Simulation summary

YHfPt4Ge2 (No. 187) by PBEsol → atomic volume 17.5 Å³ per atom
ordered In0.5Al0.5P0.25As0.75 (No. 160) by r²SCAN+D3(BJ) → atomic volume 24.6 Å³ per atom
magnesium sulfide (MgS) (No. 136) by r2SCAN → atomic volume 23.6 Å³ per atom [expt.: MgS (Fm-3m): volume 17.61 Å³/atom (diffraction)]
ordered Cd0.75Zn0.25Se (No. 156) by LDA → atomic volume 26.1 Å³ per atom
BaCaPF (No. 129) by HSE06 → atomic volume 26.0 Å³ per atom
Pb3SnSe4 (No. 166) by PBEsol → atomic volume 27.9 Å³ per atom
Sr2IrPtGe6 (No. 38) by r2SCAN → atomic volume 20.4 Å³ per atom
BaSrAg2S2Se (Cm) by r2SCAN → atomic volume 27.0 Å³ per atom
RhPtNiAl3 (P4mm) by PBEsol → atomic volume 13.1 Å³ per atom
CsLi2P (Pmmn) by r2SCAN → atomic volume 25.1 Å³ per atom
In4NSbAs2 (Pm) by r²SCAN+D3(BJ)-ATM → atomic volume 25.8 Å³ per atom
SrSb2SnO6 (No. 146) by r2SCAN (remark: doubtful) → atomic volume 18.1 Å³ per atom